Computed values

Al2SSe2 (space group C2/m)
functional: DFT (PBEsol)
remark: doubtful
low-frequency dielectric constant: 27.1

LuCu4In (space group F-43m), +3.6% biaxial strain in the (001) plane
functional: hybrid DFT (HSE06)
density of states N(E) averaged over approximately EF ± 0.2 eV: 0.098 states/eV per atom
energy difference ΔE with respect to the unstrained lattice: 20.19 meV per atom
half-trace of the in-plane stress tensor (compression negative): 5.547 GPa

alpha-aluminum, -3.6% uniaxial strain along [111]
functional: DFT (r2SCAN)
remark: doubtful: the k-mesh, or the interpolation on it, may be too coarse
energy difference ΔE with respect to the unstrained lattice: 10.80 meV per atom
applied uniaxial stress (σ > 0 for tension): -6.404 GPa

Mg2CdZn3S6 (space group P3m1)
functional: N12
remark: doubtful
mh* (harmonic average over directions): 0.673 m_0

ZnCuBa2Ge2 (space group P-6m2), on the lattice of Ba2CuZnSn2
functional: DFT (r2SCAN)
room-temperature resistivity: 89.7 uOhm cm

AlZnRh2 (space group P4/mmm)
functional: hybrid DFT (HSE06)
Debye temperature from elastic constants: 471.6 K

cubic magnesium silicide, +3% shear strain between [001] and [110]
functional: PBEsol on HSE06 bands + spin-orbit coupling
electron mobility (directional average, 300 K): 492.8 cm² V⁻¹ s⁻¹
orientation-averaged mobility of holes at 300 K: 240.9 cm² V⁻¹ s⁻¹
observed: unstrained Mg2Si (Fm-3m): electron mobility = 485 cm²/(V s) (295 K, Hall mobility, Hall effect); unstrained Mg2Si (antifluorite, Fm-3m): hole mobility = 70 cm²/(V s) (298 K)

Sr4SnTe5 (space group I4/mmm), +1.5% uniaxial strain along [001]
functional: r2SCAN+SOC
calculated smallest direct gap: 0.904 eV

BiGaMg2O6 (space group R3), -4.5% biaxial strain in the (10-10) plane
functional: QSGW
calculated E_gap: 4.14 eV

LaBaNaBr6 (space group P3)
functional: DFT (r2SCAN)
remark: doubtful
mh* (harmonic average over directions): 0.916 m_0

Pt3In (space group Cmmm)
functional: WC
density of states N(E) averaged over approximately EF ± 0.2 eV: 0.562 states/eV per atom
mean magnitude of the group velocity on the Fermi surface: 4.627 10⁵ m/s

NiTa3 (space group Pm-3n)
functional: PET-OMat-S (machine-learned potential)
enthalpy of formation: -0.07 eV/atom

MoVTe4 (space group P-6m2), -1.5% uniaxial strain along [1-100]
functional: B3LYP
magnetic moment: 0.17 μB per atom

Mo2SiGe3 (space group C2)
functional: DFT (r2SCAN)
atomic volume: 14.8 Å3/atom

In2Ga2PSbAs2 (space group Pm)
functional: hybrid DFT (HSE06)
enthalpy of formation: -0.32 eV/atom

Hf2Au3Cu (space group P4mm)
functional: DFT (PBEsol)
room-temperature resistivity: 65.5 uOhm cm